Computed values

Crystal; Space group; System; Method; Volume [Å³/atom]; measured
Rh6VW; P-6m2, No. 187; -; GGA-PBEsol; 13.6; -
Be2KBO3F2; R32, No. 155; -2.25% biaxial strain in the (10-10) plane; PET-MAD-S 1.6 (machine-learned potential); 11.2; unstrained Be2KBO3F2 (R32): volume 11.78 Å³/atom (diffraction)
SrCaY4Ag4Au2; Imm2; -; MS-B86bl; 24.9; -
Zn2AgZr; P4/mmm, No. 123; -; LAK; 18.5; -